Calculated properties

Q: What does HSE give for Li6AcSb3 [R-3m, rhombohedral]?
A: The theoretical smallest direct gap is 1.26 eV.

Task: estimate the r2SCAN+U result for Rb2MgCrF6 [Cmc21].
Answer: theoretical smallest direct gap 1.89 eV

Q: What does HSE give for CsBaTa2S6 [P-3m1]?
A: The theoretical smallest direct gap is 0.90 eV.

Q: What does r2SCAN+rVV10 give for HgIBr [P212121]?
A: The theoretical smallest direct gap is 2.28 eV.
Experimentally, HgIBr (alloy, Cmc21) has a band gap of 2.7 eV (approximate absorption edge from UV-vis diffuse reflectance).

Task: estimate the HSE result for BiSbCl6 [P21, monoclinic].
Answer: theoretical smallest direct gap 4.29 eV

Q: What does HSE give for K2MgH4 [I4/mmm, tetragonal]?
A: The theoretical smallest direct gap is 4.92 eV.

Q: What does HSE give for La3SnS3 [C2, monoclinic]?
A: The theoretical smallest direct gap is 0.61 eV.

Q: What does HSE give for PdIn2I8 [C2/m]?
A: The theoretical smallest direct gap is 2.04 eV.

Q: What does HSE give for α-BiB3O6 [C2]?
A: The theoretical smallest direct gap is 5.14 eV.

Q: What does r²SCAN give for Gd2SiO4Te [Pbcm, orthorhombic]?
A: The theoretical smallest direct gap is 1.73 eV.

Q: What does r2SCAN+rVV10 give for RbCoOBr2 [Pbcm]?
A: The theoretical smallest direct gap is 1.03 eV.

Task: estimate the HSE result for K3InF6 [P21/c, monoclinic].
Answer: theoretical smallest direct gap 7.84 eV